Simulation summary

CsH5P2O8 (space group P-1, No. 2), +1.5% isotropic strain within the (100) plane by GW (G0W0 from r²SCAN) => computed bandgap 8.89 eV
B6NP5 (space group Pmm2, No. 25), -1.5% isotropic strain within the (001) plane by HSE06 => computed bandgap 1.75 eV
InAl3P4 (space group P3m1, No. 156) by LDA => computed bandgap 1.33 eV
Nb11Ta (space group Cmmm, No. 65), P = 9 GPa by HSE06 => computed bandgap 0.00 eV
MoNi4 (space group I4/m, No. 87), -2% isotropic strain within the (110) plane by r²SCAN => computed bandgap 0.00 eV; vs measured: unstrained MoNi4 (I4/m): band gap 0 eV (metallic, no gap)
KMnBiCl6 (space group P312, No. 149), AFM stacking of FM (10-11) layers by BEEF-vdW => computed bandgap 2.77 eV
C6H6O7 (space group P212121, No. 19), P = 1.5 GPa by HSE06+D3(BJ) => computed bandgap 6.20 eV
CdSnTe2 (space group P4/mmm, No. 123), lattice fixed to that of PbSnTe2 by HSEsol => computed bandgap 0.00 eV
MgZn4STe4 (space group I-4m2) by HSE06 => computed bandgap 2.22 eV
tantalum(V) nitride (space group Cmcm, No. 63), under uniaxial strain of +3% in the [100] direction by HSE06@PBE => computed bandgap 2.30 eV
Zr3W2 (space group I4/mmm, No. 139) by HSE06 => computed bandgap 0.00 eV
RbGaAsH (space group P63mc, No. 186) by HSE06 => computed bandgap 1.85 eV
Ti5Pt (space group Cmmm, No. 65), under uniaxial strain of +2% in the [010] direction by GGA-PBEsol => computed bandgap 0.00 eV
C10H24Cu2N4O8 (space group P-1, No. 2), P = 0.5 GPa by r²SCAN+D3(BJ) (remark: not the ground state; doubtful: two programs disagree under rVV10) => computed bandgap 1.19 eV
HfTiRh6In4 (space group Amm2, No. 38), +2% isotropic strain within the (001) plane by GGA-PBEsol => computed bandgap 0.00 eV
C11H17NO3 (space group P1), at 2 GPa by HSE06+D3(BJ) => computed bandgap 5.81 eV
TiTcNiAl (space group F-43m, No. 216), lattice fixed to that of TiTcPtAl by WC => computed bandgap 0.00 eV
Mn4FeRu3Ni4Ga4 (space group P-43m), +0.75% uniaxial strain along [111] by HSE06 => computed bandgap 0.00 eV
C6H12S2 (space group P-1, No. 2) by M06-SX => computed bandgap 3.71 eV
Sc9Al3N2 (space group P-3m1, No. 164), +3% isotropic strain within the (0001) plane by HSE06 => computed bandgap 0.00 eV
Pt4Cu3 (space group R3) by HSE06 => computed bandgap 0.00 eV
BaSrCa4P2Bi2 (space group I4mm, No. 107) by HSE06 => computed bandgap 1.60 eV
B5AlN4P2 (space group R3, No. 146) by mTASK => computed bandgap 3.34 eV
AgSe (space group I4/m), +1.2% uniaxial strain along [001] by r²SCAN => computed bandgap 0.00 eV